Calculated properties

Q: What does SevenNet-0 (machine-learned potential) give for ordered Al$_{0.5}$In$_{0.5}$Ni in P6$_{3}$/mmc, no. 194?
A: The V/N is 14.6 Å³/atom.

Q: What does rigid-ion Morse (force field) give for Ba$_{2}$GeO$_{4}$ in Fddd, no. 70?
A: The V/N is 18.9 Å³/atom.

Task: estimate the PBEsol result for Ta$_{2}$TiGeSi$_{5}$ in C2, no. 5.
Answer: V/N 14.4 Å³/atom

Q: What does optB88-vdW give for Hf2C in P-3m1?
A: The V/N is 16.4 Å³/atom.

Task: estimate the r²SCAN result for K2AuCuTe2 in C2/m.
Answer: V/N 35.9 Å³/atom

Task: estimate the r²SCAN result for CsLi$_{2}$F$_{3}$ in I4/mmm, no. 139.
Answer: V/N 13.4 Å³/atom

Q: What does vdW-DF3-opt1 give for hcp Al (+1.6% strain applied along the [0001] axis)?
A: The V/N is 16.6 Å³/atom.
Experiment gives unstrained Al (Fm-3m) a volume of 16.41 Å³/atom (diffraction).

Q: What does PBEsol give for Be$_{3}$MgCd$_{2}$Se$_{6}$ in C2, no. 5?
A: The V/N is 21.7 Å³/atom.

Task: estimate the MS1 result for RuIrGa2 in P4/mmm.
Answer: V/N 13.5 Å³/atom

Task: estimate the optB88-vdW result for Pb3Ge5 in Pmm2.
Answer: V/N 31.3 Å³/atom

Task: estimate the BEEF-vdW result for Hf3TiSe5Te3 in P3m1 (at 4 GPa).
Answer: V/N 24.6 Å³/atom

Q: What does PBEsol give for InGa$_{2}$P$_{2}$As in I-4m2, no. 119 (external pressure of 1 GPa)?
A: The V/N is 22.3 Å³/atom.

Task: estimate the LDA result for InGaSe2I2 in P1.
Answer: V/N 31.1 Å³/atom

Q: What does AM05 give for HfIrCu in Cmcm, no. 63?
A: The V/N is 15.7 Å³/atom.

Task: estimate the LDA result for Ge$_{2}$Si in P3m1, no. 156.
Answer: V/N 21.4 Å³/atom

Task: estimate the r²SCAN result for MgCd$_{2}$SeTe$_{2}$ in Cm, no. 8.
Answer: V/N 32.4 Å³/atom

Task: estimate the r²SCAN+rVV10 result for GaBi in Fm-3m, no. 225.
Answer: V/N 25.7 Å³/atom

Task: estimate the MACE-MPA-0 (machine-learned potential) result for Ta$_{3}$Pd$_{2}$Zn in P4mm, no. 99.
Answer: V/N 16.3 Å³/atom

Q: What does r²SCAN+rVV10 give for 1T-HfS2 in P-3m1?
A: The V/N is 22.4 Å³/atom.

Q: What does SG4 give for Zn$_{3}$GaO$_{4}$ in I-42m, no. 121?
A: The V/N is 12.2 Å³/atom.

Task: estimate the CHGNet 0.3.0 (machine-learned potential) result for γ-SrRh$_{2}$As$_{2}$ (+1.2% strain applied along the [001] axis).
Answer: V/N 20.3 Å³/atom

Q: What does r²SCAN-L give for ZnSnSSe in P2/m, no. 10?
A: The V/N is 21.7 Å³/atom.

Q: What does MACE-MPA-0 (machine-learned potential) give for CdZrSeO$_{6}$ in P312, no. 149?
A: The V/N is 13.0 Å³/atom.

Task: estimate the LDA result for ordered LiCdP$_{0.5}$Sb$_{0.5}$ in R3m, no. 160.
Answer: V/N 20.6 Å³/atom